SmSI (R-3m): calculated and measured properties

Volume
- measured: 32.42 Å³/atom (diffraction)
- calculated, rev-vdW-DF2: 32.53 Å³/atom
- calculated, GGA-PBE: 36.22 Å³/atom
- calculated, r2SCAN+rVV10: 32.64 Å³/atom
- calculated, optB86b-vdW: 32.46 Å³/atom
- calculated, vdW-DF-cx: 32.17 Å³/atom
- calculated, PET-OMat-S+D3(BJ) (machine-learned potential): 32.06 Å³/atom